First-principles data

According to r2SCAN, the point defect Sn(As) (next to 1 As and 3 Re) in cubic Re3As7 in Im-3m, cubic (1 in 28) has a length of lattice vector a of 8.818 Å, a ⟨d_NN⟩ (dopant site, 4-fold coordination) of 2.691 Å and an atomic volume change ΔΩ/Ω_0 of 0.706 %.
At the LDA+U level, NiRe2O8 in P-3m1 shows a max. atomic spin moment m_s of 1.712 Bohr magnetons.
According to r2SCAN, rhombohedral Sr3GeN3 in R-3, rhombohedral has a length of lattice vector a of 9.676 Å and a c-axis lattice parameter of 9.802 Å. In experiments on Sr3GeN3 (R-3), a = 9.665 Å (single crystal, single-crystal X-ray diffraction).
According to MS0, the (010) surface of MgZn2S2Te in Imm2 (10.2 Å film) has a calculated VBM–CBM gap of 1.76 eV.
According to r2SCAN+rVV10, the point defect Sr(i)^0 in tetragonal Sr2Mg5In3 in P-4m2, tetragonal (30-atom cell) has a density of states within about 0.4 eV of the Fermi energy of 0.391 states/eV per atom.
According to PBEsol, W substituting for Mg (3-fold site) in Mg3BN3 in P63/mmc (1 in 24) has an energy of substitution of 4.11 eV.
At the PBEsol level, NbVSb4 in Cm shows a density of states within about 0.2 eV of the Fermi energy of 0.215 states/eV per atom, a VRH shear modulus G of 73.49 GPa, a Hill Young's modulus E_H of 178.8 GPa, a ν_VRH of 0.217, a longitudinal acoustic velocity (polycrystalline average) of 4.971 km/s and a shear sound speed (polycrystalline) of 2.989 km/s.
At the r2SCAN level, the (10-11) facet of rhombohedral Co2PdNi2 in R-3m, rhombohedral (6.6 Å film) shows a magnetic moment per atom of 1.14 μB/atom.
According to PBEsol, monoclinic CsTiTe2 in C2/c, monoclinic (remark: doubtful: the gap is so narrow that the bands may be inverted) has an orientationally averaged effective hole mass (harmonic average) of 2.927 m0.
At the PET-OMat-S (machine-learned potential) level, Bi substituting for Te (site 3 of 5) in Pb4Sn2STe5 in P3m1 (1 in 20) shows an energy of substitution of 1.32 eV.
At the r2SCAN+SOC level, orthorhombic PtAgCuAl3 in Pmm2, orthorhombic shows a density of states within about 0.4 eV of the Fermi energy of 0.384 states/eV per atom.
According to LAK, the (110) facet of cubic KHgTlTe in F-43m, cubic (11.3 Å film) (remark: doubtful: the cells may differ in a second way, such as a distortion that only some of them made, so their differences needn't come from the stated change) has a calculated VBM–CBM gap of 1.53 eV.
According to r2SCAN+rVV10, Ag substituting for Pd (site 3 of 4) in Pd20Te7 in R-3 (1 in 20) has an energy of substitution of 0.36 eV.
At the MACE-MPA-0 (machine-learned potential) level, the point defect v(Al)^0 in tetragonal MgHfAl2 in P4/mmm, tetragonal (32-atom cell, from the pure elements) shows a defect formation energy of 1.83 eV.
At the PBEsol level, the (010) facet of monoclinic Ru2Co3Ni2 in Cm, monoclinic (3.6 Å film) shows an average nearest-neighbour interatomic distance of 2.358 Å, a separation of the film's two opposite outermost atomic planes of 1.685 Å and a shortest interatomic distance of 2.309 Å.
According to MACE-MPA-0 (machine-learned potential), tetragonal SrCuGa2Al in I-4m2, tetragonal has a lowest optical phonon frequency at Γ (imaginary shown as negative) of 54.13 cm-1.